DFT (PBEsol) predicts that PTaO4 (Amm2) has a volume of 17 Å^3/atom. HSE06 hybrid DFT predicts that CaAg2GaGe (I4mm) has a volume of 21 Å^3/atom. DFT (PBEsol) gives HfTiCu (I4mm) (-1.5% uniaxial strain parallel to [100]) a volume of 16 Å^3/atom. r2SCAN meta-GGA gives Ca2Zn4S2TeSe3 (C2) a volume of 26 Å^3/atom. DFT (PBEsol) predicts that Ni2PdO4 (Cmmm) has a volume of 10 Å^3/atom. rVV10 predicts that HCoO2 (Cmc21) has a volume of 8 Å^3/atom. In the lab, HCoO2 (P63/mmc) shows a volume of 7.77 Å³/atom (diffraction). MACE-MPA-0 (machine-learned potential) predicts that LaCo2B2 (I4/mmm) (ε_biax = -1% in the (001) plane) has a volume of 13 Å^3/atom. DFT (PBEsol) gives LaCoNiP2 (I-4m2) (ε_biax = +2% in the (001) plane) a volume of 15 Å^3/atom. DFT-LDA gives indium gallium zinc oxide (R3m) a volume of 11 Å^3/atom. DFT (PBEsol) gives CdInGaSe2Te2 (C2) (external pressure of 4 GPa) a volume of 27 Å^3/atom. r2SCAN meta-GGA predicts that orthorhombic InS (Pnnm) (remark: doubtful: it relaxed to a cell whose proportions differ from the given one's by over 8%) has a volume of 25 Å^3/atom. Experiment gives it a volume of 23.29 Å³/atom (diffraction). r2SCAN meta-GGA predicts that Na2ScInBr6 (R3) has a volume of 32 Å^3/atom. DFT (PBEsol) gives Sn7Ge3Pb2 (P3m1) a volume of 33 Å^3/atom. PET-OMat-S (machine-learned potential) gives Ba2SrIn3Sn3H3 (R3) a volume of 26 Å^3/atom. PET-OMat-S (machine-learned potential) predicts that Mg2Rh (P-3m1) has a volume of 17 Å^3/atom. r2SCAN meta-GGA predicts that MgHg4STe4 (I-4m2) (at 3 GPa) has a volume of 31 Å^3/atom. vdW-DF predicts that Y4PNS2 (P2/m) has a volume of 21 Å^3/atom. rev-vdW-DF2 gives In4B2As3Sb3 (P3m1) a volume of 28 Å^3/atom. SevenNet-l3i5 (machine-learned potential) gives AgCuF6 (P312) a volume of 13 Å^3/atom. PET-OMAD-S (machine-learned potential) gives AgCuInGaTe4 (I-4) a volume of 30 Å^3/atom. BLYP predicts that AlW4 (I4/m) has a volume of 17 Å^3/atom. r2SCAN meta-GGA gives FeNi2Te4 (C2/m) a volume of 20 Å^3/atom. WC predicts that Ag2MnPbTe4 (I-42m) has a volume of 33 Å^3/atom. r2SCAN+SOC predicts that Ti2MoAl (P4/mmm) has a volume of 16 Å^3/atom.